Formula  Symmetry  System  Method  Remark  Result  experimental value
MoAl2  Cmcm  -  r2SCAN+D3(BJ)  -  formation energy -0.33 eV atom⁻¹  -
CoNbRu5Ta  P4/mmm, No. 123  neutral Nb(Ta), 32 atoms/cell  mBEEF  -  N(E) within ~0.4 eV of EF 1.050 states/eV per atom  -
GaLuOY6  F-43m, No. 216  -  r2SCAN+rVV10  doubtful: it includes the strain energy of another functional's geometry  energy of mixing ΔE_mix (reference states: Y6Ga2O and Y6Lu2O, both in space group Fm-3m) 28.90 meV/atom  -
Ni2SnSb  Pmmn  (100) surface, 11.9 Å film  MS1  -  work function φ 4.62 eV  -
Pt2SiSr  P3_212, No. 153  -  HSE  -  N(E) within ~0.4 eV of EF 0.299 states/eV per atom  -
MgIr8  -  (110) film, about 12 Å thick ({100} on the underlying cubic axes)  GGA-PBEsol  -  N(E) within ~0.2 eV of EF 1.115 states/eV per atom  -
Hf2N3Ti  P2_1/m, No. 11  -  N12-SX  -  N(E) within ~0.4 eV of EF 0.274 states/eV per atom  -
GePdPt(1 0 0) surface  P4/nmm, No. 129  7.7 Å thick  r²SCAN  -  N(E) within ~0.2 eV of EF 0.391 states/eV per atom  -
AlN4ScY2  C2/m, No. 12  Sr(Y), site fraction 1/8  SevenNet-0 (machine-learned potential)  -  substitutional energy 2.58 eV  -
AcIPt  -  neutral V(Pt) in a sheet, 24 atoms/cell  HISS  -  conduction band minimum below the vacuum level 4.32 eV  -
CoRuSi2Ti2(1 0 0) surface  Pmn2_1, No. 31  7.6 Å thick  r²SCAN  -  surface energy σ 2.63 J/m²  -
FePdSi2Y(1 0 0) surface  I-4m2, No. 119  11.8 Å thick  r²SCAN  doubtful  N(E) within ~0.2 eV of EF 0.562 states/eV per atom; electron spin polarization in an energy window around EF -6.19 %; largest atomic spin magnetic moment 2.240 Bohr magnetons  -
LiCu3TiTe4  P-43m  neutral Te vacancy, 36-atom cell  HSE  -  calculated largest Eg near the Fermi energy 1.527 eV; calculated ε(lowest unoccupied) − ε(highest occupied) 1.527 eV  undoped LiCu3TiTe4 (P-43m): band gap 1.34 eV (powder, diffuse reflectance)
CoPt3  Pm-3m  Ti substituting for Co, 11.1% Ti  HSE  -  N(E) within ~0.4 eV of EF 0.558 states/eV per atom; electron spin polarization in an energy window around EF 1.74 %; total spin magnetic moment of the cell 26.5 Bohr magnetons; largest atomic spin magnetic moment 2.525 Bohr magnetons  -
Lu6O12Te  R-3, No. 148  -  SOGGA11  doubtful: it includes the strain energy of another functional's geometry  formation energy -2.65 eV atom⁻¹  -
SrNiH6  R-3m  neutral H vacancy, 32-atom cell  RS-DDH  -  calculated largest Eg near the Fermi energy 2.301 eV; calculated ε(lowest unoccupied) − ε(highest occupied) 2.301 eV; total spin magnetic moment of the cell 1 Bohr magnetons; largest atomic spin magnetic moment 0.567 Bohr magnetons  -